First-principles data

1. Na<sub>2</sub>PdTeSe in Cmc2<sub>1</sub>: r²SCAN static dielectric constant ε<sub>0</sub> 13.6
2. orthorhombic zinc metaborate in Ibam, #72: HSE06, on the structure from r2SCAN+rVV10 high-frequency dielectric constant (HSE06) 2.78
3. TlBaI<sub>3</sub> in Pnma: r2SCAN+rVV10 D<sub>calc</sub> 5.68 g/cm^3, signed distance to the hull of all other phases (positive above) 16 meV atom⁻¹, cohesive energy 3.32 eV atom⁻¹
4. Mg<sub>3</sub>Pt in I4/mcm: r²SCAN volume per atom 17.9 Å3/atom [measured: Mg3Pt (P63/mmc): volume 18.87 Å³/atom (diffraction)]
5. NaPb<sub>2</sub>BiS<sub>4</sub> in P4/nmm: r2SCAN+rVV10 computed energy band gap 0.00 eV
6. matlockite-type barium chloride fluoride in P4/nmm: r²SCAN computed energy band gap 5.95 eV
7. Ti2O3F2 in Cmmm: HSE computed lowest direct bandgap 4.23 eV
8. Sb2Te in C2/c: r2SCAN+D4 total magnetic moment per atom 0.00 Bohr magnetons per atom
9. K<sub>3</sub>AcI<sub>6</sub> in C2: r2SCAN+rVV10 D<sub>calc</sub> 3.75 g/cm^3, cohesive energy 3.23 eV atom⁻¹
10. Ba<sub>2</sub>IrSiC<sub>6</sub> in P-6m2: r²SCAN total solar absorptance of a smooth, flat surface 47 %, plasmonic quality factor −ε<sub>1</sub>/ε<sub>2</sub> at 633 nm 1.04, reflectivity at 633 nm 56 %, daylight transmittance at a film thickness of 10 nm 59 %, absolute reflectance anisotropy between polarizations at 633 nm 58 points
11. Li<sub>2</sub>MgTiO<sub>4</sub> in I-4: r2SCAN, for one domain at 0 K absolute value of the piezoelectric charge constant d<sub>33</sub> along the c axis 0.0 pC/N
12. PdHgPb in F-43m, compare: mixture: GGA-PBEsol PBEsol equilibrium volume 22.99 Å3/atom, E<sub>form</sub> at the PBEsol level -0.160 eV atom⁻¹
13. Pt3CdGa2 in P6/mmm: r²SCAN 300 K resistivity of 8-nm-wide square nanowires calculated with the r²SCAN functional 8.9 μΩ cm
14. TiBF in Cmcm: r2SCAN+rVV10 bandwidth of hyperbolic dispersion 0.46 eV, metric chroma (C*) 10, lightness L* 71, CIELAB a* 4, CIE b* 9, smallest principal plasma frequency ħω_p 0.23 eV
15. LaCu4PO in P-3: r2SCAN+rVV10 D<sub>calc</sub> 7.14 g/cm^3, signed distance to the hull of all other phases (positive above) 129 meV atom⁻¹, cohesive energy 4.90 eV atom⁻¹, electronic density of states at the Fermi level N(E<sub>F</sub>) 0.30 per eV per atom
16. HfNF in P21/c: HSE total magnetic moment per atom 0.00 Bohr magnetons per atom